Computed values

Calculations on rock-salt LiCl (space group Fm-3m) (at 2.5 GPa) with PET-OMAD-S (machine-learned potential) yield an isotropic aggregate V_P of 5.815 km s⁻¹, a shear sound speed (polycrystalline) of 3.377 km s⁻¹ and a Debye temperature from elastic constants of 449.3 K. Experimentally, LiCl (Fm-3m) at ambient pressure has a longitudinal speed of sound of 5.26 km/s (298 K), a transverse speed of sound of 3.058 km/s (298 K) and a Debye temperature of 398 K (300 K, from elastic constants, elastic origin inferred).
With PBEsol, we obtain for ZrHf3N4 (space group Pm-3m) a lowest optical-branch frequency at the BZ center (negative for an imaginary mode) of 146.0 1/cm, an EPC constant λ of 0.698 and an electron mean free path at room temperature of 6.100 nm.
Calculations on CsCl-type RuSi (space group Pm-3m) with PBEsol yield an enthalpy of formation of -0.72 eV per atom. Experimentally, RuSi (phase not stated) has a formation enthalpy of -67 kJ/mol (298 K).
With PET-OMAD-S (machine-learned potential), we obtain for L12 ZrAl3 (space group Pm-3m) a V/N of 16.9 Å3/atom. Measurements on ZrAl3 (I4/mmm) find a volume of 17.28 Å³/atom (diffraction).